First-principles data

## ordered In0.25Ga0.75P0.5As0.5 (space group No. 8)
DSH results
calculated band gap: 1.82 eV

## In4GaPAs4 (space group Imm2), -0.8% uniaxial strain along [010]
HSE06 results
calculated band gap: 0.63 eV

## Ti2TaBi (space group No. 123)
PBEsol results
calculated band gap: 0.00 eV

## ordered In0.5Al0.5P0.5As0.5 (space group No. 160), biaxially strained by +1% in the (0001) plane
HSE06 results
calculated band gap: 1.99 eV

## ordered Ga0.4Al0.6N (space group No. 139), [110]–[001] shear strain: +3.6%
HSE06 results
calculated band gap: 3.24 eV
lab value: Ga0.4Al0.6N (alloy, wurtzite, P63mc): band gap 4.72 eV (film, 295 K, optical transmission)

## MoAs2 (space group C2/m), +4.5% uniaxial strain along [001], other dimensions held
r2SCAN+D3(BJ) results
calculated band gap: 0.00 eV
lab value: unstrained MoAs2 (C2/m): band gap 0 eV (a metal, no gap)

## RbPbTlBr6 (space group No. 149), under biaxial strain of +1.5% in the (11-20) plane, other dimensions fixed
r2SCAN results
calculated band gap: 1.69 eV

## ordered Cs0.5Rb0.5H2N (space group No. 6), under biaxial strain of +3% in the (001) plane, other dimensions fixed
HSE06 results
calculated band gap: 3.19 eV

## Mg4ScAg (space group No. 123)
r2SCAN results
calculated band gap: 0.00 eV

## KSnFI2 (space group P21/m)
rVV10 results
calculated band gap: 2.38 eV

## LaPtCu4 (space group No. 187)
HISS+SOC results
calculated band gap: 0.00 eV

## copper germanium telluride (space group No. 44), biaxially strained by -1% in the (010) plane
HSE06 results
calculated band gap: 0.00 eV

## tetragonal lanthanum vanadate
r2SCAN results
calculated band gap: 3.41 eV
lab value: LaVO4 (monoclinic monazite, P21/c): band gap 3.5 eV (powder)

## Ca2ZnO3 (space group No. 62)
r2SCAN50 results
calculated band gap: 7.97 eV

## AgCu2PS4 (space group No. 31), [010] axis strained uniaxially by +2.4%
GW (G0W0@HSE06) results
calculated band gap: 2.47 eV

## ordered AlP0.2Sb0.8 (space group No. 82), biaxially strained by -1.2% in the (001) plane
HSE06 results
calculated band gap: 1.68 eV